Calculated properties

## MnTe [P63/mmc], +3.6% biaxial strain in the (0001) plane
DFT-LDA results
net magnetic moment μ: 0.00 Bohr magnetons per atom

## Na₄Cr₃Mn₃O₁₂ [F222]
PBE+U results
net magnetic moment μ: 0.86 Bohr magnetons per atom

## FeCo2Pd [P2/m]
DFT (PBEsol) results
net magnetic moment μ: 1.61 Bohr magnetons per atom

## YNiO3 [R3c], on the lattice of BiNiO3
DFT (PBEsol) results
net magnetic moment μ: 0.13 Bohr magnetons per atom

## LiCoSn₄ [I4/mcm]
DFT (PBE) results
net magnetic moment μ: 0.00 Bohr magnetons per atom

## MnFeCoNi₅ [Pmm2]
WC results
net magnetic moment μ: 1.31 Bohr magnetons per atom

## FeCoPd₂ [Cmmm]
PW91 results
net magnetic moment μ: 1.40 Bohr magnetons per atom

## nickel thiophosphate (NiPS₃) [C2/m], +3% uniaxial strain parallel to [100]
DFT-LDA results
remark: not the ground state
net magnetic moment μ: 0.00 Bohr magnetons per atom

## La₃Co₂Ga₅Sn₄ [Immm]
DFT (PBE) results
net magnetic moment μ: 0.00 Bohr magnetons per atom

## HfZrV2O8 [Pm]
DFT (PBE) results
net magnetic moment μ: 0.17 Bohr magnetons per atom

## NiBr2, sheet
TPSS results
net magnetic moment μ: 0.67 Bohr magnetons per atom

## Li₂VSe₂ [Fmm2], +2% (001) biaxial strain
PW91 results
net magnetic moment μ: 0.60 Bohr magnetons per atom

## 1T-chromium ditelluride, with the lattice vectors of RhTe₂
r2SCAN+rVV10 results
net magnetic moment μ: 0.91 Bohr magnetons per atom
measured: unstrained CrTe2 (P-3m1): saturation moment per atom 0.5667 μB

## Sc₃TiO₆ [P6̄2m], with the lattice vectors of Y₃TiO₆
HSEsol results
net magnetic moment μ: 0.06 Bohr magnetons per atom

## CoCu [P6₃/mmc], +1.5% (0001) biaxial strain
revTPSS results
net magnetic moment μ: 0.81 Bohr magnetons per atom

## FeCoAu [Pmm2]
DFT (PBEsol) results
net magnetic moment μ: 1.53 Bohr magnetons per atom